{"formula": "Li2PtGa", "sg": "#216", "xc": "DFT-LDA", "volume [Å³ per atom]": 12.9, "lab value": "volume = 13.97 Å³/atom (diffraction)"}
{"formula": "Fe6Co5Ni", "sg": "#65", "case": "(001) plane strained biaxially by -1%", "xc": "r2SCAN meta-GGA", "volume [Å³ per atom]": 11.3}